Computed values

Q: What does PBE give for cubic tungstic oxide (under uniaxial strain of +2.4% in the [111] direction) (remark: without LO-TO splitting)?
A: The top optical phonon is 569 cm⁻¹.

Q: What does PBE give for tetragonal CoRuTaTi (P4mm, No. 99)?
A: The energy of formation is -0.4 eV per atom.

Q: What does MACE-MPA-0 (machine-learned potential) give for orthorhombic HfS₈Ti₂Zr (Amm2, No. 38) (remark: without LO-TO splitting)?
A: The top optical phonon is 322 cm⁻¹.

Task: estimate the PBEsol result for trigonal Ge₂Si₅Sn₅ (P3m1, No. 156) (remark: doubtful: it includes the strain energy of another functional's geometry).
Answer: energy of formation 0.2 eV per atom

Task: estimate the PBEsol+D3(BJ) result for 8H-ZnS (P63mc) (+1% biaxial strain in the (0001) plane).
Answer: mean electron mass 0.17 electron masses
Experimentally, unstrained ZnS (phase not stated) has an electron mass of 0.28 m_e (300 K).

Task: estimate the PBE result for cubic Cr₂GeO₄ (Fd-3m, No. 227) (remark: not the ground state).
Answer: density 4.885 g/cm³, mean distance to the nearest neighbour 2.045 Å, lattice constant a 8.682 Å and mean distance from the Cr site to its 6 nearest neighbours 2.028 Å

Q: What does r²SCAN give for orthorhombic titanium(IV) oxide (Pca2₁, No. 29) (6 GPa)?
A: The density is 4.434 g/cm³, the mean distance to the nearest neighbour is 1.860 Å and the shortest distance from Ti to another atom is 1.860 Å.
In experiments on TiO2 (rutile, P42/mnm) at ambient pressure, the density is 4.2 g/cm³ (293 K).

Task: estimate the PET-OMat-S (machine-learned potential) result for tetragonal platinum dialuminide (I4/mmm, No. 139) ((001) biaxial strain, ε = -3%).
Answer: lowest optical phonon at the zone centre (negative if imaginary) 174.2 cm⁻¹

Q: What does MS2 give for hexagonal Au₃Co₃Sn₂ (P-6m2, No. 187) ((0001) biaxial strain, ε = +3%)?
A: The net moment is 0.7 μB per atom.

Q: What does SevenNet-0 (machine-learned potential) give for hexagonal disodium sulfide (P6₃/mmc, No. 194)?
A: The volume is 21 Å³ per atom.
In the lab, Na2S (Fm-3m) shows a volume of 23.39 Å³/atom (diffraction).

Task: estimate the PBE result for trigonal C₂SiSn (P3m1, No. 156) (P3m1 ordered phase, 12% dissimilar pairs).
Answer: volume 13 Å³ per atom

Q: What does PET-MAD-S 1.6 (machine-learned potential) give for orthorhombic LaLiP₂Pb (Pmmm, No. 47) (under uniaxial strain of +0.75% in the [100] direction)?
A: The volume is 22 Å³ per atom.

Q: What does r²SCAN give for HfO2 (P42/nmc)?
A: The volume is 11 Å³ per atom.
In experiments on HfO2 (P21/c), the volume is 11.53 Å³/atom (diffraction).

Q: What does LDA give for NiPdSi2 (Pmc21)?
A: The volume is 13 Å³ per atom.

Task: estimate the GFN1-xTB (tight binding) result for orthorhombic Al₆AsP₅ (C222, No. 21).
Answer: shear modulus (Hill average) 36.49 GPa, Young's modulus (Hill average) 93.15 GPa, Poisson's ratio (Hill average) 0.277, Vickers hardness (empirical estimate) 5.509 GPa, longitudinal speed of sound in a polycrystal 6.837 km/s and transverse speed of sound in a polycrystal 3.800 km/s

Task: estimate the PBE result for Fe6AuSn4 (R-3m).
Answer: calculated band gap 0.0 eV